Calculated properties

[GW (G0W0@PBE)] GeSi₂ [P3̄m1]: calculated direct gap E_g,dir = 1.652 eV
[r²SCAN+rVV10] ordered MoS₀.₅Se₀.₅Te [P3m1]: calculated direct gap E_g,dir = 0.390 eV
[HSE06@PBE] CdZnS2 [P-4m2], -4.5% uniaxial strain along [100], other dimensions held: calculated direct gap E_g,dir = 2.328 eV
[HSE06@PBE] K₂NaCl₃ [P3̄m1], (0001) biaxial strain, ε = +1.2%: calculated direct gap E_g,dir = 6.176 eV
[PBE0@PBE] defect chalcopyrite CdAl2Se4 [I-4], +0.8% biaxial strain in the (001) plane: calculated direct gap E_g,dir = 3.659 eV [experimental value: unstrained CdAl2Se4 (I-4): band gap 3.08 eV (13 K, optical energy gap)]
[HSE06@PBE] LaAlO₃ [Imma], (001) plane strained biaxially by +3.6%, remaining dimensions unchanged: calculated direct gap E_g,dir = 5.628 eV [experimental value: unstrained LaAlO3 (perovskite, R-3c): band gap 5.6 eV]
[HSE06@PBE] LaYAl₂O₆ [P4/mmm]: calculated direct gap E_g,dir = 5.325 eV
[DFT-PBE] ZrSnO₄ [Pnc2]: calculated direct gap E_g,dir = 2.885 eV
[PBE+U] ordered Cd₀.₅Zn₀.₅S₀.₅Se₀.₅ [P3m1], (0001) biaxial strain, ε = +2%: calculated direct gap E_g,dir = 1.233 eV [experimental value: Cd0.5Zn0.5S0.5Se0.5 (wurtzite, P63mc): band gap 2.45 eV (film, 300 K, optical transmission)]
[PBE0@PBE] GeBi₂Sb₂Se₇ [P3m1] (remark: doubtful: the step to a band edge, which was taken from another method's bands, may not hold here): calculated direct gap E_g,dir = 0.742 eV
[DFT-r2SCAN] SiP, atomically thin sheet: calculated direct gap E_g,dir = 2.180 eV
[HSE06@PBE] monoclinic ZrO₂ [P2₁/c], +2% [001] uniaxial strain, lateral dimensions fixed: calculated direct gap E_g,dir = 5.644 eV [experimental value: unstrained ZrO2 (monoclinic, P21/c): smallest direct gap 5.3 eV (electron energy loss spectroscopy)]
[DFT-PBEsol] In₂Te₅ [I4/m], +2.25% [001] uniaxial strain, lateral dimensions fixed: calculated direct gap E_g,dir = 0.833 eV
[DFT-HSE06] chalcopyrite CuGaSe₂: calculated direct gap E_g,dir = 1.145 eV [experimental value: band gap 1.68 eV (bulk)]
[DFT-HSE06] ordered In₀.₅Ga₀.₅P₀.₅As₀.₅ [Pmm2]: calculated direct gap E_g,dir = 0.890 eV
[rSCAN] sillimanite (Al₂SiO₅): calculated direct gap E_g,dir = 6.112 eV [experimental value: band gap 9.1 eV (single crystal, XPS valence edge plus core-level electron energy loss onset)]